Simulation summary

formula  space group  case  method  remark  result  experiment
trigonal Ta2BaO6  P-31m  -  r2SCAN meta-GGA  -  incompressibility 97 GPa  -
rhombohedral ZrBaF6  R-3  -  HSE06 hybrid DFT  -  calculated smallest direct gap 9.12 eV  -
orthorhombic WLiF4  Cmmm  -  r²SCAN+U  the magnetic order is undecided  maximum on-site magnetic moment 1.48 μB; μ0M 0.48 T; energy by which FM order is favored over the best competing order 0.0 meV per magnetic atom  -
rhombohedral RuBiF6  R-3  -  r2SCAN meta-GGA  -  maximum on-site magnetic moment 0.66 μB; μ0M 0.00 T; energy by which FM order is favored over the best competing order 0.0 meV per magnetic atom  -
hexagonal Fe2MnBa3O9  P63mc  -  HSE06 hybrid DFT  -  magnetic moment 0.33 Bohr magnetons per atom  -
cubic Fe4MnZr  F-43m  -  r2SCAN meta-GGA  -  ΔHf -0.11 eV atom⁻¹  -
orthorhombic LaAsSe  Pnma  -  r²SCAN+rVV10  -  magnetic moment 0.00 Bohr magnetons per atom  -
Tl2Hg3Te4  C2/c  -  GGA-PBE  -  cell volume per atom 35.5 A^3/atom  volume 31.42 Å³/atom (293 K, diffraction)
rhombohedral Sc2LiCsS4  R-3m  -  r²SCAN+rVV10  -  calculated density 3.46 g/cm^3; energy above the convex hull of competing phases 11 meV atom⁻¹; E_coh per atom 4.91 eV atom⁻¹  -
triclinic AuLuLi2Cl6  P-1  -  r2SCAN meta-GGA  -  ΔHf -1.87 eV atom⁻¹  -
CaGaO2Cl  C2/m  -  r2SCAN meta-GGA  -  magnetic moment 0.00 Bohr magnetons per atom  -
CsNiO2  Pna21  -  r²SCAN+U  -  calculated smallest direct gap 1.75 eV  -
CsScSiO4  F-43m  -  r2SCAN meta-GGA  -  ΔHf -3.08 eV atom⁻¹  -
rhombohedral RbTaB2O6  R-3  -  r2SCAN meta-GGA  -  incompressibility 61 GPa  -
rhombohedral ZnGdON  R-3m  -  r²SCAN+rVV10  -  maximum on-site magnetic moment 6.81 μB; μ0M 0.00 T; energy by which FM order is favored over the best competing order -5 meV per magnetic atom  -
tetragonal AlCuMn2Ba2P4  P-4m2  transition: Curie  r²SCAN disordered spins, mean field  -  MFA Curie temperature from disordered spin configurations 1654 K  -
Y2FeIr3  R-3m  -  r2SCAN meta-GGA  -  maximum on-site magnetic moment 2.93 μB; μ0M 0.00 T; magnitude of the spin polarization at the Fermi level 0.0 %; energy by which FM order is favored over the best competing order -21 meV per magnetic atom  -
Mn3PtO6  Cmmm  -  r²SCAN+U  -  cell volume per atom 10.6 A^3/atom  -
monoclinic CrHgPb2O6  P21/m  -  r2SCAN meta-GGA  -  ΔHf -1.39 eV atom⁻¹  -
orthorhombic CoBaN  Cmcm  -  r2SCAN meta-GGA  -  maximum on-site magnetic moment 1.47 μB; μ0M 0.00 T; energy by which FM order is favored over the best competing order -7 meV per magnetic atom  -
monoclinic Ni2NaGeO6  C2/m  compare: mixture  PBEsol against the same mixture  -  PBEsol energy relative to the mixture of competing phases -2 meV atom⁻¹  -
trigonal AlCuMgAs2  P3m1  -  GGA-PBE  -  ΔHf -0.32 eV atom⁻¹  -
MgB2C2  Pnnm  -  AFQMC on cohesion (against r²SCAN)  -  cohesive energy correction ΔE_coh from AFQMC -0.17 eV atom⁻¹  -
rhombohedral AlInSb2  R3m  -  r2SCAN meta-GGA  -  ΔHf -0.24 eV atom⁻¹  -
TiMn5Ga3Sn  Cm  -  r²SCAN+rVV10  -  calculated density 7.12 g/cm^3; E_coh per atom 3.70 eV atom⁻¹; D(EF) 0.37 per eV per atom  -
tetragonal ZnK2Te2  P-4m2  -  HSE06 hybrid DFT  -  calculated band gap Eg 1.48 eV  ZnK2Te2 (Ibam): band gap 3.0 eV (powder, optical)
MnCoP  P4/nmm  -  r²SCAN+rVV10  -  calculated density 7.04 g/cm^3; E_coh per atom 4.37 eV atom⁻¹; D(EF) 0.375 per eV per atom  -
orthorhombic PdLuGe2  Immm  -  r2SCAN meta-GGA  -  calculated density 9.45 g/cm^3; energy above the convex hull of competing phases 57 meV atom⁻¹; E_coh per atom 4.74 eV atom⁻¹; D(EF) 0.33 per eV per atom  -
rhombohedral YBO3  R-3c  -  r²SCAN+U  -  ΔHf -3.43 eV atom⁻¹  -
tetragonal Sn2RbCl5  I4/mcm  -  r2SCAN meta-GGA  -  ΔHf -1.46 eV atom⁻¹  -
RbAuF4  I4/mcm  -  r2SCAN meta-GGA  -  ΔHf -1.95 eV atom⁻¹  -
FeCo3  Fm-3m  double counting: fixed, kelvin: 600  PBEsol+DMFT at 600 K with a fixed double counting  -  percentage of magnetic-ion-derived states at the poorer edge of the DMFT gap Eg, reported as 0 if Eg is zero or set by a wide band 0.0 %  -